r²SCAN+rVV10 run on germanium dibromide (GeBr2) [P63mc, #186] finished: volume = 29.1 Å³/atom [measured: GeBr2 (P21/c): volume = 30.49 Å³/atom (diffraction)]
SevenNet-l3i5 (machine-learned potential) run on Sc8AsP5Te2 [Immm, #71] finished: bulk modulus = 83 GPa
r2SCAN meta-GGA run on ZnGa3 [P4/mmm, #123], +0.5% uniaxial strain along [110] finished: density of states within about 0.2 eV of the Fermi level = 0.371 states/eV per atom, mean Fermi velocity = 12.62 10⁵ m/s, uniaxial stress, positive in tension = 0.512 GPa
AM05+SOC run on WCoPt2 [P4/mmm, #123] (remark: not the ground state) finished: density of states within about 0.2 eV of the Fermi level = 1.323 states/eV per atom, largest spin moment on one atom = 0.168 μB, largest orbital moment on one atom, in size = 0.036 μB
GFN1-xTB (tight binding) run on SnGe [C2/m, #12], +1.6% biaxial strain in the (001) plane, other dimensions held finished: energy relative to the unstrained cell = 6.578 meV/atom, mean in-plane stress, positive in tension = 2.214 GPa
vdW-DF-C09 run on LiLa2TaO6 [P21/c, #14], at 3 GPa (remark: doubtful) finished: hole mass (harmonic mean over directions) = 2.246 m_e
GGA-PBEsol run on TaIrGe [P-43m] finished: formation energy = -0.30 eV/atom
OFR2 run on chalcopyrite lithium indium sulfide finished: computed smallest direct gap = 2.340 eV [measured: LiInS2 (orthorhombic wurtzite-type (beta-NaFeO2 type), Pna21): band gap = 3.57 eV (single crystal, 300 K, optical absorption edge)]
r2SCAN meta-GGA run on ReRu3 [P63/mmc, #194] finished: formation energy = -0.09 eV/atom
SevenNet-0 (machine-learned potential) run on Pt2Ni3 [I4/mmm] finished: volume = 12.7 Å³/atom
BEEF-vdW run on Ge3Sn4C3 [R3m, #160], at 5 GPa finished: computed band gap = 0.00 eV
EV93 run on AuAgBr5 [C2/m, #12], -1.6% biaxial strain in the (100) plane finished: computed band gap = 0.00 eV
r2SCAN meta-GGA run on La2Sc6SbAs7 [Imm2, #44] finished: formation energy = -1.52 eV/atom
r²SCAN+D3(BJ) run on C14H14N4O6 [P-1, #2], at 1 GPa finished: volume = 8.3 Å³/atom [measured: C14H14N4O6 (P-1) at ambient pressure: volume = 9.12 Å³/atom (100 K, diffraction)]
HSE06 hybrid DFT run on Cd3SnS3Se [P4/mmm, #123] (remark: doubtful: it includes the strain energy of another functional's geometry) finished: formation energy = -0.51 eV/atom
vdW-DF2 run on V2Zr2Se7Te [Pm], on the lattice of Hf2Zr2Se7Te finished: magnetic moment = 0.19 μB/atom
r2SCAN meta-GGA run on TiN [P-6m2], on the lattice of MoN finished: elastic constant C12 = 149.4 GPa, elastic constant C13 = 20.49 GPa, elastic constant C33 = 692.5 GPa, elastic constant C44 = 103.3 GPa, largest spin moment on one atom = 0.719 μB, Poisson's ratio (Hill average) = 0.214 [measured: unstrained TiN (Fm-3m): Poisson's ratio = 0.25]
r2SCAN meta-GGA run on Ti2CoN2 [I4/mmm, #139], on the lattice of Hf2CoN2 (remark: doubtful) finished: largest spin moment on one atom = 1.279 μB
RPA@r²SCAN run on NaCaYF6 [P3, #143] finished: formation energy = -4.04 eV/atom
r2SCAN meta-GGA run on Zr3NbMg2C2 [P-6m2, #187] finished: formation energy = -0.51 eV/atom
GGA-PBEsol run on hcp indium [P63/mmc, #194] finished: longitudinal speed of sound in a polycrystal = 2.541 km/s, transverse speed of sound in a polycrystal = 0.657 km/s, elastic Debye temperature = 75.67 K [measured: In (I4/mmm): longitudinal speed of sound = 2.5 km/s, transverse speed of sound = 0.91 km/s, Debye temperature = 112 K (compiled low-temperature limit)]
OFR2 run on Hf2NiCu3AlGa [P3m1, #156], +1.5% biaxial strain in the (0001) plane finished: density of states within about 0.4 eV of the Fermi level = 0.416 states/eV per atom
r2SCAN meta-GGA run on V7Mo2 [C2/m, #12], +1.5% biaxial strain in the (100) plane finished: lattice constant a = 9.406 Å, lattice constant b = 3.074 Å, lattice constant c = 9.208 Å, density = 7.220 g/cm³, mean distance to the nearest neighbour = 2.602 Å, shortest distance from Mo to its first shell of neighbours = 2.587 Å
evGW0@r²SCAN run on HfZrMo4O16 [C2, #5] finished: computed band gap = 4.86 eV
r2SCAN meta-GGA run on LiAgC2 [P-6m2], +1.5% biaxial strain in the (0001) plane finished: hole mass (harmonic mean over directions) = 1.335 m_e, energy relative to the unstrained cell = 1.070 meV/atom, mean in-plane stress, positive in tension = 0.820 GPa
HSE06 hybrid DFT run on MnC18N5H16O4 [P-1, #2], +1.5% uniaxial strain along [001] finished: electron effective mass = 2.46 m_e
HSE06 hybrid DFT run on tetragonal perovskite potassium niobium oxide, +5.4% shear strain between [110] and [001] (remark: doubtful: the cells may differ in a second way, such as a distortion that only some of them made, so their differences needn't come from the stated change) finished: electron effective mass = 0.54 m_e
rev-vdW-DF2 run on ZrS5 [Cmcm] finished: formation energy = -0.85 eV/atom
rVV10 run on Lu2Br5 [P21/m, #11], +1.5% uniaxial strain along [010] finished: energy relative to the unstrained cell = 1.091 meV/atom, uniaxial stress, positive in tension = 0.768 GPa
rVV10+SOC run on Zr3VSe8 [R-3m] finished: magnetic moment = 0.10 μB/atom
r2SCAN meta-GGA run on Ti2CrCN2 [Fmm2, #42], at 4 GPa finished: volume = 9.3 Å³/atom
vdW-DF2 run on Cr2Ir2C [R-3m, #166] finished: volume = 12.4 Å³/atom